DFT results

With DFT (LDA), we obtain for KTiSe2 (R3m) (-4.5% biaxial strain in the (0001) plane) a density of states within about 0.2 eV of the Fermi level of 0.603 states/eV per atom, a mean Fermi velocity of 3.160 10⁵ m/s and a largest spin moment on one atom of 0.000 μB. With PBE+D3(BJ), we obtain for LiNbO2 (P3m1, trigonal) (at 4 GPa) a change in volume of -2.978 %. With GLLB-SC, we obtain for TiO2 (Pnma, orthorhombic) (-1.5% biaxial strain in the (001) plane) a calculated smallest direct gap of 5.579 eV. In experiments on unstrained TiO2 (anatase, I41/amd), the smallest direct gap is 3.98 eV (experiment quoted from earlier work). With SevenNet-l3i5 (machine-learned potential), we obtain for Hf3Mo3C4Si2 (P-3m1, trigonal) an elastic constant C44 of 120.9 GPa. With PET-MAD-S 1.6 (machine-learned potential), we obtain for RuCoAl2 (Fm-3m, cubic) a longitudinal speed of sound in a polycrystal of 7.156 km/s, a transverse speed of sound in a polycrystal of 4.200 km/s and an elastic Debye temperature of 600.0 K. With PBE+D3, we obtain for ordered AlAs0.25P0.25Sb0.5 (Pm, monoclinic) a longitudinal speed of sound in a polycrystal of 5.471 km/s, a transverse speed of sound in a polycrystal of 3.136 km/s and an elastic Debye temperature of 352.3 K. With MS2, we obtain for Ir (at 20 GPa) a volume of 13.3 Å³ per atom. Experiment gives Ir (Fm-3m) at ambient pressure a volume of 14.15 Å³/atom (diffraction). With revTPSS, we obtain for Ti3Al5 (P4/mmm, tetragonal) a density of states within about 0.2 eV of the Fermi level of 0.645 states/eV per atom. With PBE+U, we obtain for Li3Co3TeO8 (C2/m) a net magnetic moment of 0.13 μB per atom. With DFT (PBEsol), we obtain for ZnWO4 (P2/c, monoclinic) (-1.5% uniaxial strain along [100]) a lattice constant a of 4.601 Å, a lattice constant b of 5.751 Å, a lattice constant c of 4.946 Å, a density of 7.947 g/cm³, a mean distance to the nearest neighbour of 1.879 Å and a shortest distance from Zn to its first shell of neighbours of 2.031 Å. In the lab, ZnWO4 (P2/c) shows a = 4.689 Å (single crystal, 293 K, single-crystal X-ray diffraction, on the paper's own axes). In the lab, unstrained ZnWO4 (sanmartinite (wolframite type), P2/c) shows a density of 7.872 g/cm³ (298 K, X-ray density, X-ray diffraction). With PET-OMAD-S (machine-learned potential), we obtain for monoclinic LiYO2 (-3.6% uniaxial strain along [010]) a volume of 12.6 Å³ per atom. Experimentally, unstrained LiYO2 (P21/c) has a volume of 12.87 Å³/atom (diffraction). With DFT (PBEsol), we obtain for Zn4S3Te (Cm) (at 4 GPa) a volume of 20.6 Å³ per atom. With DFT (PBE), we obtain for ordered Ge0.5Sn2.5N4 (Pm, monoclinic) (+3% biaxial strain in the (001) plane) a longest distance from Ge to its first shell of neighbours of 1.998 Å and a strain normal to the (001) plane of -2.878 %. Calculations on MgCd3Zn2O6 (Cm, monoclinic) (-0.8% biaxial strain in the (001) plane) with SevenNet-l3i5 (machine-learned potential) yield an energy relative to the unstrained cell of 0.821 meV/atom and a mean in-plane stress, positive in tension of -1.146 GPa. With HSE03, we obtain for SnZnO2 (P-6m2) (on the lattice of CuZnO2) a calculated band gap of 0.00 eV. Calculations on ordered AlTe0.5Se0.5 (P6_3mc, hexagonal) with HSE06@PBE yield a calculated band gap of 1.55 eV.